Calculated properties

- zinc-blende BeSe (space group F-43m), -1.2% uniaxial strain along [111]: rSCAN atomic volume 17.0 Å³ per atom
- SrO (space group P4/nmm): optB88-vdW atomic volume 16.8 Å³ per atom [experiment: SrO (Fm-3m): volume 14.99 Å³/atom (diffraction)]
- CeCu₂Ge₂ (space group No. 139), (001) plane strained biaxially by +1.5%: PBE atomic volume 18.0 Å³ per atom
- Ruddlesden-Popper Sr2HfO4 (space group I4/mmm): r2SCAN atomic volume 15.2 Å³ per atom